Simulation summary

With PET-OMat-S+D3(BJ) (machine-learned potential), we obtain for GeSiO4 (I41md) a directionally averaged lattice thermal conductivity κL at 300 K of 28.47 W/(m K), a κL (⊥ c, 300 K) of 24.47 W/(m K), a lattice thermal conductivity κL along c at 300 K of 36.48 W/(m K) and a lattice thermal conductivity (κxx + κyy + κzz)/3 at 300 K with one isotope per element of 29.44 W/(m K).
Calculations on the tin hafnium oxide SnHfO3 (No. 160) with DFT (r2SCAN) yield a directionally averaged lattice thermal conductivity κL at 300 K of 6.406 W/(m K), a κL (⊥ c, 300 K) of 6.960 W/(m K), a lattice thermal conductivity κL along c at 300 K of 5.298 W/(m K) and a lattice thermal conductivity (κxx + κyy + κzz)/3 at 300 K with one isotope per element of 6.473 W/(m K).
Calculations on Be2SSe (I-42d) (at 15 GPa) with PET-OMat-S (machine-learned potential) yield a directionally averaged lattice thermal conductivity κL at 300 K of 82.08 W/(m K), a κL (⊥ c, 300 K) of 83.14 W/(m K), a lattice thermal conductivity κL along c at 300 K of 79.94 W/(m K) and a lattice thermal conductivity (κxx + κyy + κzz)/3 at 300 K with one isotope per element of 104.9 W/(m K).
With DFT-PBEsol, we obtain for thallium bismuth disulfide (No. 166) a directionally averaged lattice thermal conductivity κL at 300 K of 1.293 W/(m K), a κL (⊥ c, 300 K) of 1.399 W/(m K), a lattice thermal conductivity κL along c at 300 K of 1.082 W/(m K) and a lattice thermal conductivity (κxx + κyy + κzz)/3 at 300 K with one isotope per element of 1.294 W/(m K). As measured, it has a thermal conductivity of 0.875 W/(m K) (300 K).
With PET-MAD-S 1.6 (machine-learned potential), we obtain for monoclinic gallia a directionally averaged lattice thermal conductivity κL at 300 K of 17.22 W/(m K) and a lattice thermal conductivity (κxx + κyy + κzz)/3 at 300 K with one isotope per element of 17.40 W/(m K). In experiments on it, the thermal conductivity is 0.2 W/(cm K) (β).
With PET-MAD-S 1.6 (machine-learned potential), we obtain for BeZnSeTe (No. 25) a directionally averaged lattice thermal conductivity κL at 300 K of 19.79 W/(m K) and a lattice thermal conductivity (κxx + κyy + κzz)/3 at 300 K with one isotope per element of 21.45 W/(m K).
With PET-OMat-S (machine-learned potential), we obtain for the gallium aluminum nitride GaAl2N3 (No. 156) (biaxially strained by -1% in the (0001) plane) a directionally averaged lattice thermal conductivity κL at 300 K of 136.8 W/(m K), a κL (⊥ c, 300 K) of 161.8 W/(m K), a lattice thermal conductivity κL along c at 300 K of 86.65 W/(m K) and a lattice thermal conductivity (κxx + κyy + κzz)/3 at 300 K with one isotope per element of 144.5 W/(m K).
With DFT (r2SCAN), we obtain for Zn3Te2O (No. 36) a directionally averaged lattice thermal conductivity κL at 300 K of 6.000 W/(m K) and a lattice thermal conductivity (κxx + κyy + κzz)/3 at 300 K with one isotope per element of 6.166 W/(m K).